Computed values

Compound & Space group & Method & Result & experimental value \\
\hline
Ba$_{2}$Pb & Fm$\bar{3}$m & r2SCAN+rVV10 & bulk modulus B 20 GPa & - \\
TiBe$_{3}$ & R$\bar{3}$m & r2SCAN meta-GGA & maximum local magnetic moment 0.76 μB; magnetisation μ$_{0M}$ 0.26 T; Fermi-level spin polarization magnitude 19 %; magnetic energy difference ΔE = E$_{other}$ − E$_{FM}$ (lowest-energy other order) 33 meV per magnetic atom & - \\
Fe$_{3}$Al$_{2}$B$_{2}$ & Cmmm & r2SCAN meta-GGA & mass per unit volume 5.77 g/cm3; energy relative to the most stable decomposition products 24 meV/atom; E$_{coh}$ 5.06 eV per atom; density of states at the Fermi level 0.34 per eV per atom & - \\
Cs2HgSn & P-62m & r2SCAN meta-GGA & magnetic moment 0.00 μB/atom & - \\
NiMnAl$_{2}$O$_{6}$ & R$\bar{3}$ & r2SCAN+U & bulk modulus B 226 GPa & - \\
Rb2Pb2Te3 & I213 & r2SCAN meta-GGA & mass per unit volume 4.72 g/cm3; energy relative to the most stable decomposition products 73 meV/atom; E$_{coh}$ 2.74 eV per atom & - \\
gamma-CuBr & - & r2SCAN+rVV10 & shear modulus μ 10 GPa; Young's modulus 30 GPa & - \\
chalcopyrite ZnGeP$_{2}$ & I$\bar{4}$2d & DFT (PBE) & formation energy -0.23 eV per atom & formation enthalpy -96.7 kJ/mol \\
ordered Cs$_{0.5}$Li$_{0.5}$Au & Pmmn & r2SCAN meta-GGA & optical dielectric constant calculated with r2SCAN 7.17 & - \\
KPt$_{2}$S$_{3}$ & R$\bar{3}$m & DFT (PBE) & volume per atom 24.1 Å³/atom & volume 22.63 Å³/atom (diffraction) \\
ordered Sc$_{0.5}$Al$_{0.5}$N & R$\bar{3}$m & r2SCANh & formation energy -1.75 eV per atom & - \\
Cu$_{3}$CrF$_{12}$ & P2$_{1}$/c & r2SCAN+U & maximum local magnetic moment 2.11 μB; magnetisation μ$_{0M}$ 0.00 T & - \\